DFT results

## Li₂BiNbO₆ [P4/m], at 4 gigapascals
DFT-r2SCAN results
cell parameter a: 5.424 Å
lattice parameter c: 3.979 Å
ρ_calc: 5.840 g/cm^3
mean distance to the closest neighbouring atom: 2.055 Å
shortest bond length from Li to its first coordination sphere: 2.380 Å
longest center-to-vertex distance in the Li coordination polyhedron: 2.380 Å

## Ta₂WAl₉ [Fmmm]
DFT-PBE results
formation energy from the elements: -0.25 eV atom⁻¹

## stannite-type Cu₂ZnGeTe₄, under uniaxial strain of +1.5% in the [001] direction
PET-OMat-S (machine-learned potential) results
remark: without LO-TO splitting
ω_max(Γ): 212 cm⁻¹

## SnGe [F-43m], +1% uniaxial strain along [111]
CHGNet 0.3.0 (machine-learned potential) results
V/N: 30.3 A^3/atom

## Ba₂ZrTiO₆ [P4/mmm], at 4 gigapascals
DFT-PBEsol results
volume change: -2.219 %

## CdNi₃O₄ [Pm3̄m], under uniaxial strain of +1% in the [111] direction
CHGNet 0.3.0 (machine-learned potential) results
V/N: 10.7 A^3/atom

## TiWN [Cm]
PET-MAD-S 1.6 (machine-learned potential) results
formation energy from the elements: -0.93 eV atom⁻¹

## Sr₂Co₂O₅ [P4/mmm], in the ferromagnetic phase
DFT-PBE results
V/N: 12.6 A^3/atom
measured: Sr2Co2O5 (Ima2): volume 13.36 Å³/atom (diffraction)

## NaLaSn2O6 [P4/mmm]
DFT (LDA) results
theoretical smallest valence-to-conduction band gap at the same k-point: 2.216 eV

## BaAg2TiSe4 [I222], +1% biaxial strain in the (001) plane
DFT-PBEsol results
V/N: 26.2 A^3/atom

## Ba₂TiSnO₆ [P4/mmm]
PET-MAD-S 1.6 (machine-learned potential) results
V/N: 13.5 A^3/atom

## Se₂S [C2], (001) in-plane biaxial strain of -3%
DFT (LDA) results
V/N: 21.0 A^3/atom

## TiMo3S8 [P-6m2]
GFN1-xTB (tight binding) results
remark: doubtful: it relaxed to a cell whose proportions differ from the given one's by over 8%
min. optical phonon freq. at Γ (imag. as negative): 13.13 cm⁻¹

## B2 ZrRu [Pm3̄m]
DFT-PBE results
mean density of states in a window of roughly ±0.2 eV centred on EF: 0.303 states/eV per atom
average vF: 5.966 10⁵ m/s
orientationally averaged unscreened plasma frequency: 4.660 eV
⟨ρλ⟩ (orientational average): 17.29 10⁻¹⁶ Ω m²

## fcc Ni, magnetic moments reversed on every other (001) plane
DFT (LDA) results
remark: doubtful
mean density of states in a window of roughly ±0.4 eV centred on EF: 2.182 states/eV per atom

## ZnSiN₂ [P6̄m2], at 4 gigapascals
DFT-PBE results
mean density of states in a window of roughly ±0.2 eV centred on EF: 0.367 states/eV per atom
average vF: 3.792 10⁵ m/s

## NiCrO₄ [Cmcm], (001) in-plane biaxial strain of +1.6%
MACE-MPA-0 (machine-learned potential) results
V/N: 12.5 A^3/atom
measured: unstrained NiCrO4 (Cmcm): volume 11.57 Å³/atom (diffraction)

## BiPd [R3̄m]
DFT-PBE results
ρ_calc: 11.62 g/cm^3
mean distance to the closest neighbouring atom: 2.908 Å
cell parameter a: 3.552 Å
lattice parameter c: 12.37 Å
shortest interatomic distance involving Pd: 2.908 Å
measured: BiPd (sobolevskite, P63/mmc): density 11.88 g/cm³ (X-ray density)

## HfTiO₄ [P4/mmm]
DFT-PBEsol results
V/N: 9.9 A^3/atom

## Sr2InNbO6 [P4/mmm]
DFT-PBEsol results
V/N: 13.6 A^3/atom
measured: Sr2InNbO6 (P21/c): volume 13.36 Å³/atom (diffraction)

## MnO [R-3m]
PBE+U results
magnetic moment per atom: 0.00 μB/atom

## HfTiS₆, two-dimensional (2D) nanosheet
MACE-MPA-0 (machine-learned potential) results
formation energy from the elements: -1.08 eV atom⁻¹

## LiCu₂CrO₃ [P4₂/mnm]
DFT-r2SCAN results
maximum site-projected spin moment: 3.300 μ_B

## Mo₂Se₃Te [P3m1], under uniaxial strain of -1.5% in the [0001] direction
DFT-PBEsol results
theoretical energy band gap: 0.43 eV
measured: Mo2Se3Te (alloy, P63/mmc): optical gap 1.42 eV (1 layer, photoluminescence peak)